Calculated properties

When cubic Sc2Ti2As3 (I213) is calculated with r²SCAN, the magnetic moment per atom is 0.04 μ_B/atom.
We ran r2SCAN+U on tetragonal Cs2MnBr5 (P4/mmm) and found that its magnetic moment per atom is 0.00 μ_B/atom.
When Y2Co15Cu2 (C2/m) is calculated with r²SCAN, the magnetic moment per atom is 1.32 μ_B/atom.
We ran GGA-PBE on orthorhombic PrFe4Si2 (Cmmm) (remark: 4f moments left out) and found that its magnetic moment per atom is 0.00 μ_B/atom.
When orthorhombic NiTeO3 (Pnma) is calculated with r2SCAN+U, the magnetic moment per atom is 0.00 μ_B/atom.
When tetragonal Cs2CrSnCl6 (I4/mmm) is calculated with r2SCAN+U+rVV10, the magnetic moment per atom is 0.00 μ_B/atom.
When perovskite CuSeO3 (Pnma) is calculated with r²SCAN, the magnetic moment per atom is 0.20 μ_B/atom. When it is measured, the saturation moment per atom is 0.16 μB (powder, SQUID magnetometry in 1 T).
When dolomite-type MgCd(CO3)2 (R-3) is calculated with r2SCANh, the magnetic moment per atom is 0.00 μ_B/atom.